{"formula": "Sb₂O₃", "sg": "Pccn", "case": "+4.5% (001) biaxial strain, out-of-plane dimension fixed", "xc": "MACE-MPA-0 (machine-learned potential)", "energy relative to the unstrained cell [meV/atom]": 11.30, "mean in-plane stress, positive in tension [GPa]": 1.814}
{"formula": "Na₃BrI₂", "sg": "P3̄m1", "case": "(0001) plane strained biaxially by +1%", "xc": "PET-OMAD-S (machine-learned potential)", "energy relative to the unstrained cell [meV/atom]": 0.510, "mean in-plane stress, positive in tension [GPa]": 0.264}
{"formula": "ordered Sr₀.₅Ca₀.₅F₂", "sg": "R3̄m", "case": "(0001) plane strained biaxially by -1.5%", "xc": "PET-OMAD-S (machine-learned potential)", "energy relative to the unstrained cell [meV/atom]": 2.632, "mean in-plane stress, positive in tension [GPa]": -1.929}
{"formula": "Sn₂Cu₃Pd₃", "sg": "Pmm2", "xc": "MACE-MPA-0 (machine-learned potential)", "bulk modulus [GPa]": 118}
{"formula": "AuCoSi₂As₂", "sg": "R3m", "xc": "GGA-PBEsol", "density [g/cm³]": 7.732, "mean distance to the nearest neighbour [Å]": 2.423, "lattice constant a [Å]": 3.982, "lattice constant c [Å]": 21.68, "mean distance from the Au site to its 8 nearest neighbours [Å]": 2.670}
{"formula": "Ge₂In₂STe₄", "sg": "Cm", "case": "pressurized to 8 GPa", "xc": "GGA-PBEsol", "density of states within about 0.2 eV of the Fermi level [states/eV per atom]": 0.309}
{"formula": "anatase TiO₂", "xc": "r²SCAN", "volume [Å³/atom]": 11.4, "lab value": "volume = 11.36 Å³/atom (diffraction)"}
{"formula": "SnNiAg₂", "sg": "Pmn2₁", "case": "(010) plane strained biaxially by -0.8%", "xc": "GGA-PBEsol", "longest distance from Ag to its first shell of neighbours [Å]": 2.947, "strain normal to the (010) plane [%]": 1.226}